{"compound": "MgLaYAl", "space_group": "F-43m, no. 216", "method": "MACE-MPA-0 (machine-learned potential)", "lowest Γ-point phonon frequency excluding acoustic modes (imaginary reported as negative) [cm^-1]": 120.2}
{"compound": "Be2Zn3Se4Te", "space_group": "R3m", "system": "-1% biaxial strain in the (11-20) plane", "method": "DFT-HSE06", "lowest Γ-point phonon frequency excluding acoustic modes (imaginary reported as negative) [cm^-1]": 40.60}
{"compound": "wurtzite aluminum antimonide", "space_group": "P63mc, no. 186", "system": "biaxially strained by -0.75% in the (0001) plane", "observed": "unstrained AlSb (F-43m): thermal conductivity 0.56 W/(cm K), thermal conductivity 0.57 W/(cm K) (300 K, lattice part), thermal conductivity 56 W/(m K) (300 K)", "method": "DFT-r2SCAN", "lowest Γ-point phonon frequency excluding acoustic modes (imaginary reported as negative) [cm^-1]": 50.87, "κ_l,avg (300 K) [W m-1 K-1]": 50.26, "basal-plane (⊥ c) lattice thermal conductivity at room temperature [W m-1 K-1]": 50.40, "lattice thermal conductivity parallel to c (300 K) [W m-1 K-1]": 49.98, "Tr(κ_L)/3 at room temperature with zero isotopic mass variance [W m-1 K-1]": 52.18}
{"compound": "BeHgCdTe3", "space_group": "Imm2, no. 44", "system": "fixed BeHgZnTe3 cell", "method": "MACE-MPA-0 (machine-learned potential)", "lowest Γ-point phonon frequency excluding acoustic modes (imaginary reported as negative) [cm^-1]": 18.87}
{"compound": "Cs2AcLaTeS3", "space_group": "Pm, no. 6", "method": "MACE-MPA-0+D3(BJ) (machine-learned potential)", "lowest Γ-point phonon frequency excluding acoustic modes (imaginary reported as negative) [cm^-1]": 35.15}
{"compound": "GaB3As3P", "space_group": "P3m1, no. 156", "method": "DFT-HSE06", "lowest Γ-point phonon frequency excluding acoustic modes (imaginary reported as negative) [cm^-1]": 70.54}
{"compound": "FeGa2Si", "space_group": "P63/mmc", "method": "PET-OMat-S (machine-learned potential)", "lowest Γ-point phonon frequency excluding acoustic modes (imaginary reported as negative) [cm^-1]": 90.14}
{"compound": "NaBiHf2O6", "space_group": "Imm2, no. 44", "method": "vdW-DF3-opt1", "lowest Γ-point phonon frequency excluding acoustic modes (imaginary reported as negative) [cm^-1]": 13.74}
{"compound": "BiSbSe2Te", "space_group": "P21/m, no. 11", "system": "at 3 gigapascals", "method": "rVV10", "lowest Γ-point phonon frequency excluding acoustic modes (imaginary reported as negative) [cm^-1]": 39.35}
{"compound": "LaFBrI", "space_group": "R3m", "method": "rVV10", "lowest Γ-point phonon frequency excluding acoustic modes (imaginary reported as negative) [cm^-1]": 73.23}
{"compound": "A15 Nb3Au", "system": "biaxially strained by +3% in the (111) plane, cell otherwise fixed", "method": "PET-OMat-S (machine-learned potential)", "lowest Γ-point phonon frequency excluding acoustic modes (imaginary reported as negative) [cm^-1]": 54.76}
{"compound": "Cu2PtAl3", "space_group": "Cmmm, no. 65", "method": "PET-OMat-S (machine-learned potential)", "lowest Γ-point phonon frequency excluding acoustic modes (imaginary reported as negative) [cm^-1]": 56.71}
{"compound": "InGa2As3", "space_group": "Cmc21, no. 36", "method": "DFT-r2SCAN", "lowest Γ-point phonon frequency excluding acoustic modes (imaginary reported as negative) [cm^-1]": 42.92, "κ_l,avg (300 K) [W m-1 K-1]": 17.61, "Tr(κ_L)/3 at room temperature with zero isotopic mass variance [W m-1 K-1]": 17.73}
{"compound": "Rh2Ni2Mg3In", "space_group": "Fmmm", "method": "DFT-PBEsol", "lowest Γ-point phonon frequency excluding acoustic modes (imaginary reported as negative) [cm^-1]": 68.92}
{"compound": "ScPdNi4", "space_group": "F-43m, no. 216", "method": "DFT-PBEsol", "lowest Γ-point phonon frequency excluding acoustic modes (imaginary reported as negative) [cm^-1]": 122.5}
{"compound": "Al3NP2", "space_group": "P3m1, no. 156", "system": "at 5 gigapascals", "method": "DFT-PBEsol", "lowest Γ-point phonon frequency excluding acoustic modes (imaginary reported as negative) [cm^-1]": 77.17}